## (110)-oriented half-Heusler LuPtBi surface, film 9.4 angstroms in thickness
PBE results
mean nearest-neighbour distance: 2.801 angstrom
vertical distance between the film's topmost and bottommost nuclei: 7.542 angstrom
shortest interatomic contact: 2.693 angstrom

## HgGeBr3Cl3, isolated sheet
r2SCAN results
remark: doubtful
electron affinity χ: 5.01 eV

## HfZr3N4 [Cmmm], Bi_Hf, 1/4 substitution
PET-OMat-S (machine-learned potential) results
ΔE_sub: 7.03 eV

## WMoB4 [P-3m1], neutral V_B (site 4 of 4), 48-atom cell, μ_i = μ_i(pure element)
PET-OMAD-S (machine-learned potential) results
formation energy E_f: 0.54 eV

## (11-20)-oriented LiCuClBr surface [P3m1], film 11.6 angstroms in thickness
PBEsol results
ionization potential: 5.41 eV

## β-Y2Si2O7 [C2/m], (110) surface, 10.7 Å film
PBEsol results
ionization potential: 6.36 eV

## CsRb2TaO8 [I-42m]
LDA results
bulk modulus B_0: 42 GPa

## InAl2BP4 [P3m1], neutral V_Al (site 2 of 2), periodic cell with 32 atoms
r2SCAN results
remark: doubtful: the moment doesn't fit the electron count, so bands are partly filled on this k-mesh
net spin magnetization integrated over the cell: 0.856 μ_B
largest local spin magnetic moment μ_spin: 0.072 μ_B

## (11-20)-oriented LiCuHBr surface [R3m], film 3.8 angstroms in thickness
PBE results
surface energy: 0.04 J m⁻²

## CuTaS3 [Pnma], (001) surface, 11.7 Å film
PBEsol results
surface energy: 0.22 J m⁻²

## Cd5SeTe4 [R3m], Sb_Te (site 4 of 4), dopant: Sb, 8.33%
PBE results
lattice parameter a: 4.610 angstrom
unit-cell parameter c: 56.72 angstrom
average distance from the impurity site to the 4 nearest atoms: 2.792 angstrom
atomic volume change ΔΩ/Ω_0: -0.267 %

## CaWO4 [I41/a]
PBE results
atomic volume: 13.6 Å³ per atom
experiment: volume 13.03 Å³/atom (diffraction)